Compound & Symmetry & Case & Method & Volume per atom [Å^3/atom] & experimental value \\
\hline
Nb1 Ti1 V1 W1 & F-43m & at 1.5 gigapascals & r2SCAN+D3(BJ) & 15.5 & - \\
In3Ga2N4As & R3m & +1.5% uniaxial strain along [0001] & GGA-PBEsol & 16.0 & - \\
NbRh2Hg & I4/mmm & -2% biaxial strain in the (001) plane & r²SCAN & 15.7 & - \\
Hg1 Mg2 S1 Te3 Zn1 & Cm & - & vdW-DF2 & 32.9 & - \\
AgAlSnSe4 & I-4 & - & PET-OMat-S+D3(BJ) (machine-learned potential) & 26.4 & - \\
CsCl-type MnZn & - & - & GGA-PBEsol & 12.7 & volume = 14.47 Å³/atom (diffraction) \\
Br2 Nb1 Se2 & P-1 & - & r2SCAN+D3(BJ)-ATM & 26.4 & volume = 26.08 Å³/atom (293 K, diffraction) \\
B1 Co1 & Pnma & ε_biax = -1.5% in the (010) plane & TM & 7.4 & unstrained B1 Co1 (Pnma): volume = 7.86 Å³/atom (diffraction) \\
Cu2InBSe4 & I-4 & - & HSEsol & 20.1 & - \\
MnGaSi & I4/mmm & +1% biaxial strain in the (001) plane & SG4 & 13.3 & - \\
RbKPdBr4 & Pmmm & at 1.5 GPa & GGA-PBEsol & 31.4 & - \\
Ca1 O4 Sn1 Sr1 & Pmc21 & - & r2SCAN+D3(BJ)-ATM & 13.8 & - \\
Ir1 Ti1 & P4/mmm & - & GAM & 14.9 & volume = 15.21 Å³/atom (diffraction) \\
Ga1 Li3 O8 P2 & C2/m & - & r²SCAN & 9.4 & - \\
Ca5 S3 Se1 Te1 & Cm & - & r²SCAN & 25.6 & - \\
Pb1 S8 Sn1 W2 & P1 & - & rVV10 & 22.7 & - \\